Simulation summary

Ga2NAs (Pmc21) by PET-OMat-S (machine-learned potential) => volume 17 Å³/atom
beta-O2Sb (C2/c) by SevenNet-0 (machine-learned potential) => volume 14 Å³/atom; vs lab value: volume = 12.66 Å³/atom (diffraction)
BaSrZr2O6 (I-42m) by DFT (r2SCAN) => volume 14 Å³/atom
ordered Zn0.25Cd0.75O (Pm-3m) by DFT (r2SCAN) => volume 12 Å³/atom
ordered Sc0.25Ga0.5Al0.25N (Cm) by SevenNet-l3i5 (machine-learned potential) => volume 10 Å³/atom
ordered Cd0.75Zn0.25Te0.75Se0.25 (Amm2) by DFT (PBEsol) => volume 31 Å³/atom
TiO2(B) (C2/m) by Buckingham (force field) => volume 12 Å³/atom; vs lab value: TiO2 (P42/mnm): volume = 10.38 Å³/atom (diffraction)
rocksalt HK by optB88-vdW => volume 22 Å³/atom; vs lab value: volume = 23.15 Å³/atom (diffraction)
ordered AgSbSe1.75S0.25 (R3m) by DFT (PBEsol) => volume 22 Å³/atom
CN2Ta3 (Amm2) by DFT (PBE) => volume 12 Å³/atom
LuNbO8Si2 (I-4m2) by DFT (PBE) => volume 11 Å³/atom
TiIrO4 (Cmmm) by DFT (PBEsol) => volume 11 Å³/atom